| Formula | Space group | Case | Functional | Remark | Result | experimental value |
|---|---|---|---|---|---|---|
| rock-salt barium monoxide | Fm-3m | - | PBEsol | - | mass per unit volume 6.011 g cm⁻³; average nearest-neighbour interatomic distance 2.767 Å; cell parameter a 5.534 Å; mean distance between the oxygen site and the 6 closest atoms 2.767 Å | density 5.992 g/cm³ (rock salt, 298 K, X-ray density), a = 5.5 Å (fcc) |
| TiCu | P3m1 | - | MACE-MPA-0 (machine-learned potential) | without LO-TO splitting | highest-frequency Γ mode without LO–TO splitting 225 cm⁻¹ | - |
| InAlPAs | R3m | -1.5% biaxial strain in the (0001) plane, other dimensions held | LDA | - | mh* (harmonic average over directions) 0.167 m0; energy relative to the unstrained structure 5.886 meV atom⁻¹; mean biaxial stress (tension positive) -2.757 GPa | - |
| Cd₃MgZn₂O₆ | P31m | under uniaxial strain of -1% in the [11-20] direction | PBE0@PBE | - | calculated lowest direct band-gap energy E_dir 2.460 eV | - |
| SnSi₃Ge₄ | Cm | - | GFN1-xTB (tight binding) | - | mean atomic volume 24.1 Å³/atom | - |
| paraelectric lithium tantalate | - | - | PBE | - | mean atomic volume 10.9 Å³/atom | LiTaO3 (R3c): volume 10.57 Å³/atom (293 K, diffraction) |
| SbNbCl₈ | C2/m | - | LDA | - | average DOS within approximately ±0.2 eV of the Fermi level 0.267 states/eV per atom | - |
| Li₄AsH | I4₁/a | under uniaxial strain of -2.25% in the [001] direction | r2SCAN+D3(BJ)-ATM | without LO-TO splitting | highest-frequency Γ mode without LO–TO splitting 963 cm⁻¹ | - |